With DFT (PBE), we obtain for nickeline (NiAs) (P63/mmc) (remark: doubtful) a mean Fermi velocity of 5.432 10⁵ m/s. With DFT (PBE), we obtain for the molybdenum titanium nitride MoTiN$_2$ (R3m, rhombohedral) (in the unit cell of HfTiN$_2$) a density of states within about 0.2 eV of the Fermi level of 0.664 states/eV per atom and a mean Fermi velocity of 2.853 10⁵ m/s. With DFT (PBEsol), we obtain for rock salt NaCl a lattice constant a of 5.608 Å, a density of 2.200 g/cm³, a mean distance to the nearest neighbour of 2.804 Å and a mean distance from Na to its 6 nearest neighbours of 2.804 Å. Measurements on it find a = 5.63 Å (X-ray diffraction) and a density of 2.163 g/cm³ (cubic, single crystal, 298 K). Calculations on Sc$_3$BSn (Pm$\bar{3}$m, cubic) with PET-OMAD-S (machine-learned potential) yield a bulk modulus of 84 GPa. Calculations on InBN2 (P-4m2) with SevenNet-0 (machine-learned potential) yield a lowest optical phonon at the zone centre (negative if imaginary) of 155.5 cm⁻¹. With vdW-DF-cx, we obtain for intermetallic AuAgCd$_2$ (Fm$\bar{3}$m, cubic) a volume of 18.4 Å³/atom. Experiment gives AuAgCd2 (Fm-3m) a volume of 18.35 Å³/atom (diffraction). Calculations on the indium aluminum phosphide InAlP$_2$ (P3m1, trigonal) ((0001) biaxial strain, ε$_∥$ = +1.6%, ε$_⊥$ = 0) with DFT (PBEsol) yield a mean electron mass of 0.19 m_e. Calculations on intermetallic WRu$_2$Al (Fm$\bar{3}$m, cubic) with r2SCAN meta-GGA yield a volume of 14.1 Å³/atom.